First-principles data

Formula & Symmetry & Case & Theory & Remark & Result & experiment \\
\hline
ordered Ba0.5Ca0.5InAlTe4 & P422 & -2% isotropic strain within the (001) plane & HSE06 & - & calculated lowest direct band-gap energy E_dir 1.672 eV & - \\
Zn2PBr & I-42d & uniaxial [001] strain of -1.5% & HSE06 & - & calculated lowest direct band-gap energy E_dir 2.905 eV & - \\
YbOCl & R-3m & at 2 GPa & r²SCAN+D4 & 4f levels left out & calculated lowest direct band-gap energy E_dir 5.527 eV & - \\
Al4In2P3As3 & P3m1 & -2% isotropic strain within the (0001) plane & PBEsol & - & calculated lowest direct band-gap energy E_dir 0.795 eV & - \\
cubic potassium tantalum oxide & - & uniaxial [001] strain of -1.2% & LDA & - & calculated lowest direct band-gap energy E_dir 2.688 eV & unstrained KTaO3 (Pm-3m): smallest direct gap = 4.15 eV (295 K, spectroscopic ellipsometry) \\
Sc2Ba2O5 & C2/m & - & revM06 & - & calculated lowest direct band-gap energy E_dir 7.127 eV & - \\
LiCsSe & P4/nmm & - & GW (G0W0 from PBE) & - & calculated lowest direct band-gap energy E_dir 3.885 eV & - \\
RbPbTlBr6 & P312 & - & HSE06 & - & calculated lowest direct band-gap energy E_dir 2.587 eV & - \\
As2Se3 (arsenic(III) selenide) & C2/m & uniaxial [100] strain of +3% & HSE06+D3(BJ) & - & calculated lowest direct band-gap energy E_dir 1.107 eV; E_strain 2.779 meV atom⁻¹; axial stress under uniaxial loading (tensile positive) 1.199 GPa & unstrained As2Se3 (phase not stated): smallest direct gap = 2.2 eV (single crystal, optical absorption and photoconduction) \\
Ga2GeS & I-42d & - & r²SCAN+D3(BJ) & - & calculated lowest direct band-gap energy E_dir 1.280 eV & - \\
ScCsS2 & P63/mmc & - & HSE06 & - & calculated lowest direct band-gap energy E_dir 3.601 eV & - \\
ilmenite-type zinc metatitanate & R-3 & - & HSE06 & - & calculated lowest direct band-gap energy E_dir 4.772 eV & band gap = 3.1 eV \\
Zn2GeO4 (zinc orthogermanate) & Cmmm & - & PBE0 & - & calculated lowest direct band-gap energy E_dir 3.788 eV & Zn2GeO4 (R-3): band gap = 4.68 eV \\
Ga5In2P3Sb4 & R3m & - & HISS & - & calculated lowest direct band-gap energy E_dir 0.292 eV & - \\
AlHg2AgTe4 & I-42m & pressure: 6 GPa & evGW0@r²SCAN & - & calculated lowest direct band-gap energy E_dir 1.339 eV & - \\
CuInPbTe3Se & P1 & - & HSE06 & doubtful & calculated lowest direct band-gap energy E_dir 0.371 eV & - \\